TaFeP (Pnma, #62) by r2SCAN -> enthalpy of formation -0.73 eV atom⁻¹
simple hexagonal Ge by r2SCAN -> density 6.46 g cm⁻³, formation energy ΔE_cp relative to the most competing phases 387 meV/atom, cohesion energy 3.49 eV atom⁻¹, DOS at the Fermi level 0.39 per eV per atom; vs measured: Ge (diamond, Fd-3m): cohesive energy = 3.85 eV per atom (0 K); Ge (α, Fd-3m): density = 5.32 g/cm³
YCoGe (Pnma, #62) by r2SCAN -> net magnetization 0.00 μB per atom
AuI (P4_2/ncm, #138) by r2SCAN+D4 -> density 8.19 g cm⁻³, formation energy ΔE_cp relative to the most competing phases -10 meV/atom; vs measured: density = 8.25 g/cm³ (293 K, pycnometry)
Al2CrO4 (I4_1/amd, #141) by HSE06 -> spin-alignment-induced bandgap narrowing in HSE06 0.64 eV, E_g (HSE06, FM) 2.55 eV
CaAgPb (P-6m2, #187) by r2SCAN -> density 7.64 g cm⁻³, formation energy ΔE_cp relative to the most competing phases -33 meV/atom, cohesion energy 3.06 eV atom⁻¹, DOS at the Fermi level 0.25 per eV per atom
Ca3Ni7B2 (R-3m, #166) by r2SCAN -> elastic shear modulus 59 GPa, Young's modulus (Y) 152 GPa
Hf2TiCo4NiB2 (P4/mbm, #127) by r2SCAN -> largest atom-resolved magnetic moment 1.04 μB, saturation magnetization 0.32 T, Fermi-level spin polarization magnitude 76 %, energy gain of the FM state over the most stable alternative spin configuration 18 meV per magnetic atom
copper metaborate CuB2O4 by r2SCAN -> V/N 8.8 Å^3/atom; vs measured: volume = 8.82 Å³/atom (diffraction)
Li5Cr2H13 (P1, #1) by r2SCAN -> enthalpy of formation -0.20 eV atom⁻¹
CaF2·6H2O (P321, #150) by r2SCAN+D3 -> density 1.96 g cm⁻³, formation energy ΔE_cp relative to the most competing phases 25 meV/atom
CsLaZnTe3 (Cmcm, #63) by r2SCAN -> V/N 39.7 Å^3/atom; vs measured: volume = 37.97 Å³/atom (153 K, diffraction)